| crystal | space group | system | functional | remark | result | observed |
|---|---|---|---|---|---|---|
| Cd3Pd2 | Immm | - | r2SCAN+rVV10 | - | total magnetic moment per atom 0.0 μB per atom | - |
| MoLi4O5 | P-1 | - | r2SCAN+U | - | shear modulus G 57 GPa; Young's modulus (Y) 140 GPa | - |
| Nb2TaRbO8 | Cmcm | - | r2SCAN+rVV10 | - | total magnetic moment per atom 0.0 μB per atom | - |
| TiScY2Ge2 | P42/mmc | N interstitial defect | r2SCAN | - | binding energy of a single interstitial N atom 3.94 eV; relaxation volume of one N interstitial 2.2 Å³; total magnetic moment of the cell with one extra N atom relative to the pristine cell -1.29 μ_B | - |
| TiAlAsO6 | P42nm | - | HSE06 | - | atomic volume 9 Å^3/atom | - |
| C14 Be2W | - | - | PBEsol | - | bulk modulus B_0 227 GPa | - |
| MoBiCaNaO6 | P21 | - | r2SCAN | - | energy of the self-trapped electron level below the conduction band edge 1.47 eV; self-trapping energy of the electron polaron 0.73 eV; self-trapping energy of a metal- or metalloid-centered electron polaron 0.73 eV | - |
| cotunnite-type CaF2 | - | - | r2SCAN+rVV10 | - | atomic volume 12 Å^3/atom | CaF2 (Fm-3m): volume 13.59 Å³/atom (diffraction) |
| MgAg2GeS4 | I-4 | - | HSE06 | - | theoretical electronic band gap 2.4 eV | - |
| NiMoP | P-62m | - | r2SCAN | - | atomic volume 12 Å^3/atom | volume 12.24 Å³/atom (diffraction) |
| pyrochlore Hf2La2O7 | Fd-3m | (111) slab | r2SCAN | may be polar | surface formation energy 1.6 J/m² | - |
| Pb2YSbO6 | R3 | - | HSEsol | - | atomic volume 14 Å^3/atom | Pb2YSbO6 (C2/c): volume 14.33 Å³/atom (300 K, diffraction) |